AFQMC on the volume (with the RPA's size correction) gives rhombohedral BeSiN2 (#166) a V_AFQMC of 6.97 Å3/atom, a volume correction ΔV/V from AFQMC of 0.3 % and a bulk modulus from auxiliary-field quantum Monte Carlo of 287 GPa. Experiment gives BeSiN2 (Pna21) a volume of 8.36 Å³/atom (diffraction).

AFQMC on the volume (with the RPA's size correction and r2SCAN+rVV10's curve) predicts that tetragonal Cs4SnTe4 (#121) has a V_AFQMC of 49.54 Å3/atom and a bulk modulus from auxiliary-field quantum Monte Carlo of 14 GPa.

AFQMC on the volume (with the RPA's size correction) gives orthorhombic YAl2ThO5N (#26) a V_AFQMC of 10.71 Å3/atom, a volume correction ΔV/V from AFQMC of 0.4 % and a bulk modulus from auxiliary-field quantum Monte Carlo of 205 GPa.

AFQMC on the volume (with the RPA's size correction) gives rhombohedral Ag2BiIO6 (#146) a V_AFQMC of 14.27 Å3/atom and a volume correction ΔV/V from AFQMC of 4.3 %.

AFQMC on the volume (with the RPA's size correction) predicts that ST12 Ge has a V_AFQMC of 20.41 Å3/atom, a volume correction ΔV/V from AFQMC of -2.3 % and a bulk modulus from auxiliary-field quantum Monte Carlo of 67 GPa. In experiments on Ge (P43212), the volume is 20.45 Å³/atom (diffraction) and the bulk modulus is 76 GPa (Ge-III, st12, pressure derivative fixed at 5, compression).

AFQMC on the volume (with the RPA's size correction and r2SCAN's curve) predicts that tetragonal Lu2BeO4 (#139) has a V_AFQMC of 10.05 Å3/atom and a bulk modulus from auxiliary-field quantum Monte Carlo of 206 GPa.